{"compound": "trigonal Ba₂SrZr₂SnO₉", "space_group": "P3m1, no. 156", "method": "rigid-ion Morse (force field)", "average volume per atom [Å3/atom]": 14}
{"compound": "MgAl2O4 spinel", "space_group": "Fd-3m", "system": "at 1.5 GPa", "method": "DFT (PBEsol)", "average volume per atom [Å3/atom]": 9, "lab value": "MgAl2O4 (Fd-3m) at ambient pressure: volume = 9.42 Å³/atom (diffraction)"}
{"compound": "tetragonal HfZrO₄ (HZO)", "space_group": "I4₁/a, no. 88", "method": "HSE06@PBE", "calculated band gap E_g [eV]": 6.3}
{"compound": "cubic HfZr₃C₄", "space_group": "Pm3̄m, no. 221", "system": "+1.2% biaxial strain parallel to (110)", "method": "PET-OMat-S (machine-learned potential)", "average volume per atom [Å3/atom]": 13}
{"compound": "cubic PbZrO3", "space_group": "Pm-3m", "method": "RPBE", "remark": "doubtful: it includes the strain energy of another functional's geometry", "heat of formation [eV per atom]": -2.3}
{"compound": "tetragonal PbAuOF", "space_group": "P4/nmm, no. 129", "method": "SevenNet-l3i5 (machine-learned potential)", "min. optical phonon freq. at Γ (imag. as negative) [cm-1]": -229.0}
{"compound": "cubic CaZrO3", "space_group": "Pm-3m", "system": "on the lattice of SrZrO3", "method": "revPBE", "CBM effective mass [mₑ]": 0.55}
{"compound": "tetragonal Sc₂O₂Se", "space_group": "I4̄m2, no. 119", "method": "HSEsol", "calculated direct band gap [eV]": 1.812}
{"compound": "orthorhombic TaWAs₂", "space_group": "Pmm2, no. 25", "system": "-3.6% biaxial strain parallel to (100)", "method": "DFT (PBEsol)", "min. optical phonon freq. at Γ (imag. as negative) [cm-1]": 72.22}
{"compound": "cubic perovskite lanthanum orthoferrite", "system": "pressurized to 2 GPa", "method": "HSE06 hybrid DFT", "net spin moment [μB per atom]": 1.0, "lab value": "LaFeO3 (orthorhombic perovskite, Pnma) at ambient pressure: saturation moment per atom = 0.0088 μB (single crystal, in a saturating field, weak ferromagnetic moment of canted antiferromagnet, bulk)"}
{"compound": "2H-WSe2", "space_group": "P63/mmc", "method": "DFT-LDA", "average volume per atom [Å3/atom]": 20, "lab value": "volume = 20.15 Å³/atom (diffraction)"}
{"compound": "tetragonal RbBr₂F", "space_group": "P4/mmm, no. 123", "method": "DFT-LDA", "m_h* (harmonic average over directions) [mₑ]": 1.616}
{"compound": "tetragonal SrHfO3", "space_group": "I4/mcm", "system": "+3% biaxial strain in the (001) plane", "method": "DFT (PBE)", "average volume per atom [Å3/atom]": 15}
{"compound": "GaAlTe₂", "system": "free-standing 2D crystal", "method": "PBE+D3(BJ)", "calculated band gap E_g [eV]": 1.9}
{"compound": "Ba2HfMnO6", "space_group": "P4/mmm", "method": "PET-OMat-S (machine-learned potential)", "remark": "not the ground state; without LO-TO splitting", "highest optical phonon frequency at Γ [cm-1]": 632}
{"compound": "rhombohedral Cs₄MgAs₂Cl₁₂", "space_group": "R3̄m, no. 166", "method": "SevenNet-0 (machine-learned potential)", "heat of formation [eV per atom]": -1.6}
{"compound": "monoclinic ZnCdGa₄Se₈", "space_group": "C2, no. 5", "method": "PET-OMat-S+D3(BJ) (machine-learned potential)", "bulk modulus B [GPa]": 40}
{"compound": "Zr₂CAl MAX phase", "space_group": "P6₃/mmc, no. 194", "method": "r2SCAN meta-GGA", "elastic tensor component C33 [GPa]": 239.4, "elastic tensor component C44 [GPa]": 96.19, "VRH Poisson's ratio": 0.199, "polycrystalline longitudinal sound velocity [km s⁻¹]": 7.046, "transverse sound velocity v_t of the polycrystalline aggregate [km s⁻¹]": 4.319, "Debye characteristic temperature from elastic data [K]": 547.8}
{"compound": "hexagonal BN (boron nitride)", "space_group": "P6₃/mmc, no. 194", "system": "+1% biaxial strain in (0001), no Poisson relaxation", "method": "GLLB-SC", "CBM effective mass [mₑ]": 0.71}
{"compound": "trigonal Hf₃CN₂", "space_group": "P3̄m1, no. 164", "system": "uniaxial strain ε = +1% along [0001]", "method": "DFT-LDA", "a-axis lattice constant [angstrom]": 3.181, "c [angstrom]": 7.864, "ρ [g cm⁻³]": 13.87, "average nearest-neighbor distance [angstrom]": 2.241, "distance from nitrogen to the closest atom in its first coordination shell [angstrom]": 2.234, "maximum first-shell bond length around nitrogen [angstrom]": 2.288}
{"compound": "tetragonal Pb₂ZrHfO₆", "space_group": "P4mm, no. 99", "system": "pressurized to 7.5 GPa", "method": "HSE06@PBE", "calculated direct band gap [eV]": 3.643}
{"compound": "orthorhombic tridymite (silicon dioxide)", "space_group": "C222₁, no. 20", "system": "uniaxial strain ε = -2.4% along [100]", "method": "Tersoff (force field)", "E_strain [meV atom⁻¹]": 1.991, "uniaxial stress (tension positive) [GPa]": -1.669}
{"compound": "rhombohedral B₅As₂Sb₃", "space_group": "R3m, no. 160", "method": "DFT (PBE)", "CBM effective mass [mₑ]": 0.32}
{"compound": "SnO (stannous oxide)", "system": "free-standing 2D crystal, -1% in-plane biaxial strain", "method": "SevenNet-l3i5 (machine-learned potential)", "remark": "without LO-TO splitting", "highest optical phonon frequency at Γ [cm-1]": 413}